Simulation summary

With r²SCANh, Reuss's bound, as under hydrostatic pressure, we obtain for hexagonal La2O3 a bulk modulus K of 118 GPa. In experiments on La2O3 (P-3m1), the bulk modulus is 113 GPa (powder, high-pressure equation of state).
With r²SCANh, we obtain for CaC2-type LuC2 an a-axis lattice constant of 3.565 Å and a lattice constant c of 6.017 Å. When it is measured, a = 3.563, c = 5.964 Å (diffraction).
With LAK, we obtain for rhombohedral PtTe (R-3m, No. 166) an atomic volume of 25.7 A^3/atom. In experiments on it, the volume is 22.65 Å³/atom (diffraction).
With r2SCAN, we obtain for orthorhombic CsGdCdSe3 (Cmcm, No. 63) a cohesive energy (E_c) of 3.83 eV atom⁻¹.
Calculations on orthorhombic Cr3C2 with SCAN (remark: in its own antiferromagnetic order) yield a magnetization M of 0.00 μB per atom.
Calculations on stannite Cu2CdSnSe4 (I-42m, No. 121) with r²SCANh yield an atomic volume of 24.5 A^3/atom. Experiment gives it a volume of 24.26 Å³/atom (diffraction).
With vdW-DF3-opt2, we obtain for orthorhombic Ba2YGaTe5 (Cmc21, No. 36) an atomic volume of 34.9 A^3/atom. Experiment gives it a volume of 34.73 Å³/atom (153 K, diffraction).
With LDA, we obtain for orthorhombic CrSb2 (Pnnm, No. 58) an atomic volume of 21.2 A^3/atom. As measured, CrSb2 (Pnnm) has a volume of 22.59 Å³/atom (diffraction).